According to r²SCAN, the (20-21) surface of TiWC2 [P63/mmc] has a surface energy γ of 2.97 J/m².
According to the bands' velocities (r2SCAN, with PBEsol's spin-orbit correction), Ge2Ir2La4Sn3 [C2/m, no. 12] has a Drude plasma energy at the r2SCAN level, with any correction for the spin-orbit interaction of 2.44 eV.
According to HSE06, Al2As4CaGe2 [P-3m1, no. 164] has a mean atomic volume of 24.3 Å³ per atom.
At the r²SCAN level, Fe3NiPbSb12 [R-3, no. 148] shows a formation enthalpy of 0.02 eV per atom.
At the r2SCAN+rVV10 level, the (1 1 0) surface plane of Ag3Ge3P6Sn2 [I-43m, no. 217] shows a surface energy γ of 1.01 J/m².
According to Boltzmann equation in the hybrid HSE06, ordered Sn0.1Ge0.5Si0.4 [I-4, no. 82] (temperature: 300) has a HSE06-BTE ⟨κ_l⟩ at 300 K of 39.69 W/(m K), a lattice thermal conductivity along the least conductive direction at 300 K (BTE, HSE06) of 39.06 W/(m K), a highest-to-lowest directional ratio of lattice thermal conductivity κ_l at 300 K obtained by solving the BTE with HSE06 of 1.02, a mean ratio of phonon linewidth to phonon frequency at 300 K from the Boltzmann equation with HSE06 force constants of 0.24 % and a coherence fraction κ_C/κ_L at 300 K (HSE06, BTE) of 0.26 %.
At the r²SCAN level, the (0001) surface plane of AlI2La2 [P-3m1, no. 164] shows a surface energy γ of 0.02 J/m².
At the r²SCAN level, CdNdOP [P4/nmm, no. 129] (temperature: 300) shows a maximum directional lattice thermal conductivity at 300 K from the Boltzmann transport equation with r2SCAN of 7.26 W/(m K), a Tr(κ_L)/3 of the isotopically pure material at 300 K (BTE, r2SCAN functional) of 5.93 W/(m K), a four-phonon scattering fraction for heat-carrying modes at 300 K from the Boltzmann transport equation with r2SCAN of 10.9 %, a phonon mean free path at which the normalized cumulative κ_L reaches 0.5 (BTE with r2SCAN, T = 300 K) of 19.2 nm, an a-axis lattice thermal conductivity at 300 K (r2SCAN, phonon BTE) of 7.26 W/(m K) and a b-axis lattice thermal conductivity at 300 K from the Boltzmann transport equation with r2SCAN of 7.26 W/(m K).
According to DD-r2SCANH, KMgO4P [Pna2_1, no. 33] has a calculated band-gap energy of 9.18 eV.
According to HSE06, VTeCl3OF4 [Cm] has a calculated band-gap energy of 4.03 eV.
At the r²SCAN level, IrNi2Rh2 [C2/m, no. 12] (wavelength: 633, thickness: 10) shows an average 400–700 nm optical absorption per particle volume for a small spherical nanoparticle in water of 7.3 μm² per μm³, an average 700–1350 nm optical absorption per particle volume for a small spherical nanoparticle in water of 1.7 μm² per μm³ and a ⟨ε_2^inter⟩ (λ = 800–2500 nm) of 102.0.
At the r²SCAN level, BiLa4LuO24V6 [F222, no. 22] shows a B_0 of 121 GPa.
At the r²SCAN level, beta-B2O3 [Cmc2_1, no. 36] shows an optical dielectric constant of 2.89, a min ω_opt(Γ) of 289 1/cm, a maximum zone-center phonon frequency with LO-TO splitting of 1537 1/cm and an average frequency of the IR-active modes of 828 1/cm.
According to r²SCAN, rock-salt AsSn has a B_0 of 72 GPa.
According to r²SCAN, CdO8Sn2Te [C2/m, no. 12] has a net magnetic moment μ of 0.00 μB/atom.
At the r²SCAN level, the (20-21) surface of TmGeO [P63mc] (remark: may be polar) shows a surface energy γ of 1.11 J/m².
According to r²SCAN, antifluorite Mg2Si has a calculated smallest valence-to-conduction band separation at the same k-point of 2.49 eV. Measurements on it find a smallest direct gap of 2.27 eV (antifluorite, E0 transition at k = 0, tentative assignment, electroreflectance).
At the r²SCAN level, Hg2KMo2NbSe4Te2 [Cm, no. 8] shows a calculated band-gap energy of 0.71 eV.
At the HSE06 level, DyBiO2Cl2 [P4mm] shows a mean atomic volume of 17.8 Å³ per atom.
At the HSE06, intrinsic part, bands filled at 300 K level, Ge2Os [C2/m, no. 12] shows a spin Hall conductivity σ_SH from the HSE06 hybrid functional of 10 ħ/e S/cm and a HSE06 spin Hall conductivity with spin polarization parallel to the spin current of 13 ħ/e S/cm.
At the r²SCAN level, Li2O2 [P-6m2, no. 187] shows a calculated band-gap energy of 2.28 eV. As measured, Li2O2 (P63/mmc) has an optical gap of 3.0 eV (powder, 295 K, UV/Vis diffuse reflectance).
At the r²SCAN level, the (02-21) surface plane of O3SrTi [R-3c, no. 167] shows a surface energy γ of 1.20 J/m².
According to r2SCAN+D4, AlBiScTe3 [P-3m1, no. 164] has a B_0 of 23 GPa.
At the HSEsol level, Se4Sm2Sr [I-42d, no. 122] (remark: without LO-TO splitting) shows a highest optical phonon frequency at Γ of 189 1/cm.